Benchmark for RbFe2S3 (Cmcm)

Volume. Measurements give 23.52 Å³/atom (diffraction). Calculations give 24.22 Å³/atom with r2SCAN, 23.09 Å³/atom with r2SCAN+rVV10, 22.08 Å³/atom with MACE-MPA-0 (machine-learned potential) and 22.89 Å³/atom with PBE.